Simulation summary

formula; symmetry; case; functional; remark; result; experiment
GaIn2Sc2N5; R3m, rhombohedral; -; PBEsol; doubtful; "direction-averaged lattice contribution to the thermal conductivity at 300 K 4.930 W/m·K; c-axis phonon thermal conductivity κph at T = 300 K 3.422 W/m·K; directionally averaged lattice thermal conductivity at 300 K without isotope scattering 4.937 W/m·K"; -
Hg2CdSe3; P3m1, trigonal; -; PET-OMAD-S (machine-learned potential); -; "direction-averaged lattice contribution to the thermal conductivity at 300 K 0.730 W/m·K; lattice thermal conductivity κ⊥ (normal to c) at 300 K 0.816 W/m·K; c-axis phonon thermal conductivity κph at T = 300 K 0.558 W/m·K; directionally averaged lattice thermal conductivity at 300 K without isotope scattering 0.732 W/m·K"; -
Mg3SeTe2; I-4m2; -; PBEsol; doubtful; "direction-averaged lattice contribution to the thermal conductivity at 300 K 7.184 W/m·K; lattice thermal conductivity κ⊥ (normal to c) at 300 K 8.058 W/m·K; directionally averaged lattice thermal conductivity at 300 K without isotope scattering 7.423 W/m·K"; -
AlCuS2; P-4m2, tetragonal; pressurized to 3 GPa; PET-MAD-S 1.6+D3(BJ) (machine-learned potential); -; "direction-averaged lattice contribution to the thermal conductivity at 300 K 8.420 W/m·K; lattice thermal conductivity κ⊥ (normal to c) at 300 K 9.447 W/m·K; c-axis phonon thermal conductivity κph at T = 300 K 6.366 W/m·K; directionally averaged lattice thermal conductivity at 300 K without isotope scattering 8.491 W/m·K"; -
cubic BAs; F-43m; -; r2SCAN; -; "direction-averaged lattice contribution to the thermal conductivity at 300 K 1416 W/m·K; directionally averaged lattice thermal conductivity at 300 K without isotope scattering 1667 W/m·K"; thermal conductivity 1180 W/(m K) (zincblende, single crystal, 298 K, isotopically pure 11B, highest of many spots, time-domain thermoreflectance)
MgP4; P21/c; at 2.5 GPa; PET-MAD-S 1.6 (machine-learned potential); -; "direction-averaged lattice contribution to the thermal conductivity at 300 K 9.867 W/m·K; directionally averaged lattice thermal conductivity at 300 K without isotope scattering 9.965 W/m·K"; -
CaMg2Bi2; P-3m1; +1.5% biaxial strain in the (0001) plane; PET-OMAD-S (machine-learned potential); -; "direction-averaged lattice contribution to the thermal conductivity at 300 K 3.263 W/m·K; lattice thermal conductivity κ⊥ (normal to c) at 300 K 3.308 W/m·K; c-axis phonon thermal conductivity κph at T = 300 K 3.173 W/m·K; directionally averaged lattice thermal conductivity at 300 K without isotope scattering 3.277 W/m·K"; "unstrained CaMg2Bi2 (P-3m1): thermal conductivity 2.91 W/(m K) (polycrystal, 295 K, less the electrons' part, measured total less Wiedemann-Franz electronic part); unstrained CaMg2Bi2 (P-3m1): thermal conductivity 2.9 W/(m K) (polycrystal, 302 K, less the electrons' part)"
Al3InP4; P3m1, trigonal; -; PET-OMat-S (machine-learned potential); -; "direction-averaged lattice contribution to the thermal conductivity at 300 K 32.11 W/m·K; lattice thermal conductivity κ⊥ (normal to c) at 300 K 40.26 W/m·K; c-axis phonon thermal conductivity κph at T = 300 K 15.81 W/m·K; directionally averaged lattice thermal conductivity at 300 K without isotope scattering 32.17 W/m·K"; -